First-principles data

Within HSE06, cesium gallium selenide (CsGaSe$_2$) (No. 15) is found to have a computed energy band gap of 3.52 eV. Within GW (G₀W₀@PBEsol), sodium calcium yttrium telluride (Na$_3$CaYTe$_4$) (No. 215) is found to have a computed energy band gap of 3.54 eV. Within HSE06+D3(BJ), SnPt$_2$STe$_4$Se (No. 8) (+4.5% shear, axes [001] and [010]) is found to have a computed energy band gap of 0.00 eV. In5GaAlP7 (R3m) (+2.4% biaxial strain in the (0001) plane) was studied in SOGGA (remark: doubtful: the k-points may have missed a band edge, or a crossing of bands), where its computed energy band gap equals 0.49 eV. Within HSE06+D3(BJ), C$_6$H$_2$F$_4$ (No. 14) (at a pressure of 4 GPa) is found to have a computed energy band gap of 4.72 eV. Within PBE0, wurtz-stannite Ag$_2$CdSiS$_4$ is found to have a computed energy band gap of 2.93 eV. Experimentally, it has a band gap of 2.56 eV (powder, diffuse reflectance). Ca3YNP2 (Immm) (-0.75% uniaxial strain along [001]) was studied in vdW-DF-cx, where its computed energy band gap equals 0.52 eV. Li$_2$InGaSe$_2$Te$_2$ (No. 1) was studied in HSE06, where its computed energy band gap equals 1.13 eV.